Simulation summary

At the hybrid DFT (HSE06) level, Ba$_3$La$_2$C$_5$O$_{15}$F$_2$ (No. 12) shows a calculated energy gap of 6.4 eV.
According to r2SCAN+rVV10, Sn$_4$RhLi (No. 140) has a rigidity modulus of 51 GPa and a modulus of elasticity of 124 GPa.
According to HSE06+D3, Cu2ZnSnTeSe3 (P1) has a calculated energy gap of 0.9 eV.
According to DFT (r2SCAN), Ni$_3$CuO$_6$ (No. 2) has a rigidity modulus of 48 GPa and a modulus of elasticity of 125 GPa.
At the r2SCAN+rVV10 level, a neutral Bi vacancy in Bi3Sb (R3m) shows a change in total cell magnetization due to one vacancy of 0.00 Bohr magnetons.
At the DFT (PBEsol) level, dilead trioxide (Pb$_2$O$_3$) (No. 14) (compare: mixture) shows a GGA-PBEsol bandgap E$_g$ of 1.11 eV.
According to r2SCAN+rVV10, PtMnAsO$_6$ (No. 163) has an elongation of the equilibrium morphology of 1, an equilibrium crystal shape (ECS) flatness of 1.341, a percentage of total facet area from the dominant form in the equilibrium morphology of 60 %, a Wulff-averaged surface energy of 1.24 J/m^2, a formation energy of a 5 nm nanoparticle of -1.215 eV atom⁻¹ and a Wadell sphericity of the Wulff polyhedron of 0.93.
According to r2SCAN+rVV10, the Al$_4$Sr (101) surface (No. 139) has a vacuum work function of 3.0 eV. When Al4Sr (body-centred tetragonal, I4/mmm) is measured, the work function is 3.05 eV (film, (001) face, UPS secondary electron cutoff).
According to r2SCAN+rVV10, the In$_3$AgAs$_2$S$_2$ (001) surface (No. 115) has a surface energy σ of 0.4 J/m^2.
According to DFT (r2SCAN), ZnAl2GeN4 (I-42m) has a hydrogenic donor binding energy of 53.2 meV, an effective Bohr radius of a hydrogenic donor of 15.2 angstrom and a total (electronic + ionic) dielectric constant ε$_0$ for screening of a point charge of 8.9.
According to DFT (r2SCAN), the neutral germanium vacancy (V$_{\mathrm{Ge}}$) in MgNa$_2$GeO$_4$ (No. 82) (Ge-rich conditions) has a formation enthalpy of 10.7 eV.
At the r2SCAN+rVV10 level, InKTe$_2$ (No. 140) shows a ρ of 4.98 g/cm^3, an energy relative to competing phases of -91 meV atom⁻¹ and a cohesive energy of 3.01 eV atom⁻¹.
According to DFT (r2SCAN), Ga$_4$FeTc$_3$ (No. 123) has a ρ of 9.37 g/cm^3, an energy relative to competing phases of 211 meV atom⁻¹, a cohesive energy of 4.38 eV atom⁻¹ and an electronic DOS g(E$_F$) of 0.64 per eV per atom.
At the r2SCAN+rVV10 level, the (331) surface of Pb (Fm-3m) shows a surface energy σ of 0.5 J/m^2. In experiments on Pb (fcc, Fm-3m), the mean surface energy is 0.56 J/m².
According to r2SCAN+U+rVV10, the spinel magnesium chromite (311) surface has a surface energy σ of 2.3 J/m^2.
At the hybrid DFT (HSE06) level, Cd$_7$MgCu$_{16}$Si$_8$S$_{32}$ (No. 8) shows a calculated energy gap of 2.4 eV.